Simulation summary

1. Hf4CN3 in I4/mmm, nitrogen-site boron (BN) (site 2 of 2), 6.67% B doping: DFT (r2SCAN) lattice constant a 4.556 Å, lattice constant c 9.127 Å, mean distance from the doped site to its 6 nearest neighbours 2.283 Å, change in volume per atom 0.989 %
2. CsCl-type LiAg in Pm-3m: DFT (PBEsol) density of states within about 0.2 eV of the Fermi level 0.292 states/eV per atom
3. zinc-blende ZnSe in F-43m: WC volume 22 Å³ per atom [lab value: volume = 22.55 Å³/atom (diffraction)]
4. Mg8Si3Ge in Pm-3m: PET-OMat-S (machine-learned potential) volume 22 Å³ per atom
5. BaCdPF(1 0 0) surface in P4/nmm, 8.7 Å slab: hybrid DFT (HSE06) theoretical smallest direct gap 1.778 eV
6. double perovskite barium yttrium tantalate in Fm-3m: DFT (PBE) volume 15 Å³ per atom
7. HfZrS3Se in Pm, freestanding sheet, 2-layer stack: rev-vdW-DF2 (remark: doubtful) electron affinity 5.6 eV
8. Cu2Sb-type manganese aluminum germanide in P4/nmm: DFT (PBEsol) lattice constant a 3.847 Å, lattice constant c 5.833 Å, density 5.944 g/cm³, mean distance to the nearest neighbour 2.507 Å, shortest distance between two atoms 2.503 Å [lab value: a = 3.914 Å, density = 5.65 g/cm³ (tetragonal)]
9. W2SeTe3 in C2/m, sheet, 2 layers: HSE06@PBE theoretical band gap 1.5 eV
10. Sn2Ge3S2Te3(0 1 0) surface in Cm, 6.2 Å slab: HSE06@PBE electron affinity 4.0 eV
11. IrCoGeSi in P21: revPBE (remark: doubtful: it includes the strain energy of another functional's geometry) formation energy -0.3 eV per atom
12. Ga2Al3P2As3 in Cm: DFT (LDA) formation energy -0.5 eV per atom
13. molybdenum, (110) slab, around 9 angstroms thick, outermost molybdenum swapped out for iron: DFT (PBE) work function 4.3 eV
14. VWN2 in Imm2: r2SCAN+SOC density of states within about 0.2 eV of the Fermi level 0.496 states/eV per atom, mean Fermi velocity 3.936 10⁵ m/s
15. NiCo2Si6(11-20) surface in P-3m1, 3.8 Å slab: DFT (r2SCAN) mean distance to the nearest neighbour 2.270 Å, distance between the film's outermost nuclei 2.092 Å, shortest distance between two atoms 2.252 Å
16. HfSnO4(0 1 0) surface in P2_1/m, 3.4 Å slab: DFT (PBE) ionization potential 7.9 eV